Computed values

At the r²SCAN+SOC level, Al5 Ir1 La1 (#123) shows a volume of 19.3 Å³ per atom. At the HSE06 hybrid DFT level, Mn1 Mo2 W1 (#216) shows a volume of 14.3 Å³ per atom. According to DFT (PBEsol), L10 NiPd has a volume of 12.6 Å³ per atom. At the DFT-LDA level, Mg4 S2 Se1 Te1 (#121) shows a volume of 25.0 Å³ per atom. According to DFT (PBEsol), Au1 Cl3 K4 (#221) has a volume of 32.0 Å³ per atom. At the DFT (PBEsol) level, I1 N3 Na2 (#127) shows a volume of 18.6 Å³ per atom. At the r2SCAN meta-GGA level, SrZn3Al (I4mm) shows a volume of 20.5 Å³ per atom. At the HSE06 hybrid DFT level, LiBa4CuC2O10 (I-42m) (+0.75% uniaxial strain along [100]) shows a volume of 14.2 Å³ per atom. At the r2SCAN meta-GGA level, LaAuSi (P63/mmc) shows a volume of 23.4 Å³ per atom. According to DFT (PBEsol), RbScTe2 (P63/mmc) (+0.8% biaxial strain in the (0001) plane) has a volume of 33.1 Å³ per atom. According to r2SCAN meta-GGA, S1 Se1 Zr1 (#62) has a volume of 21.9 Å³ per atom. At the HSE06 hybrid DFT level, C3 Mo1 Ta2 V1 (#160) shows a volume of 11.3 Å³ per atom. At the DFT (PBEsol) level, In3 O8 Sc1 Sr2 (#8) shows a volume of 13.1 Å³ per atom. At the PET-MAD-S 1.6 (machine-learned potential) level, Ge5 Pb3 (#160) shows a volume of 28.9 Å³ per atom. At the DFT (PBEsol) level, Ge1 Mg4 Se5 (#87) (+0.5% isotropic strain within the (001) plane) shows a volume of 20.8 Å³ per atom. At the r2SCAN meta-GGA level, H6 Mg2 Sr1 (#123) (under 12 GPa pressure) shows a volume of 10.4 Å³ per atom. According to TM, Ti4Pt4Sn3Si (P-43m) has a volume of 18.8 Å³ per atom. According to DFT (PBEsol), BaTiMnSb2O (Pmmm) has a volume of 21.7 Å³ per atom. According to r2SCAN meta-GGA, BaSrTe2 (R3m) has a volume of 40.9 Å³ per atom. According to DFT (PBEsol), Al1 As6 Ga3 In2 (#25) has a volume of 24.4 Å³ per atom. At the SevenNet-0 (machine-learned potential) level, Au2 Ba1 Ga1 Ge1 (#119) (-2.25% isotropic strain within the (110) plane) shows a volume of 23.7 Å³ per atom. As measured, BaFI (P4/nmm) has a volume of 28.74 Å³/atom (diffraction). At the PET-OMAD-S (machine-learned potential) level, BaFI (P-6m2) shows a volume of 29.1 Å³ per atom. At the Stillinger-Weber (force field) level, Cd3Zn2S3Se2 (R3m) shows a volume of 24.0 Å³ per atom. Measurements on NaBr (Fm-3m) find a volume of 26.65 Å³/atom (305 K, diffraction). At the r2SCAN meta-GGA level, rock salt NaBr shows a volume of 26.3 Å³ per atom.